At the WC level, SrCaSn₄O₁₀ (space group P1, no. 1) shows a theoretical bandgap energy of 1.6 eV.

According to rev-vdW-DF2, MoSeTe (space group P1, no. 1) has an average DOS within approximately ±0.4 eV of the Fermi level of 0.331 states/eV per atom.

According to r²SCAN, FeBi₂PbO₆ (space group R3, no. 146) (R3 ordered phase, 100% dissimilar pairs) has a magnetization M of 0.4 μB per atom.

At the GGA-PBEsol level, CeNiGe (space group P6₃/mmc, no. 194) shows an average volume per atom of 19 Å³ per atom. In experiments on CeNiGe (Pnma), the volume is 18.83 Å³/atom (diffraction).

According to GGA-PBEsol, Fe₃Cu₄ (space group R3, no. 146) (+1.5% (10-10) biaxial strain) has a unit-cell edge length c of 6.261 Å, a density of 8.763 g/cc, an average nearest-neighbor distance of 2.459 Å, a shortest center-to-vertex distance in the Cu coordination polyhedron of 2.477 Å, a d_max from Cu to its first coordination shell of 2.572 Å and an out-of-plane strain normal to (10-10) of -1.087 %.

According to r²SCAN, NaCdI₃ (space group R-3, no. 148) has a lowest optical phonon frequency at Γ (imaginary shown as negative) of 38.80 cm^-1.

At the BLYP level, IrCo₄Al₅ (space group P4/mmm, no. 123) shows an enthalpy of formation of -0.7 eV per atom.

At the HSE06+D3 level, AlInSe3 (space group R3m) shows a theoretical minimum direct energy gap of 2.193 eV.

At the GGA-PBEsol level, Ga₄P₃F₃ (space group Cm, no. 8) shows an enthalpy of formation of -1.2 eV per atom.

At the PET-OMAD-S (machine-learned potential) level, Pd₃Al₂Sn₃ (space group R-3m, no. 166) shows an average volume per atom of 18 Å³ per atom.

According to LDA, InAl₃O₆ (space group C2/m, no. 12) has a theoretical bandgap energy of 3.3 eV.

At the r²SCAN level, ZrMnIrSn (space group F-43m) (on the lattice of TiMnIrSn) (remark: doubtful) shows a largest local magnetic moment (spin contribution) of 3.084 μB.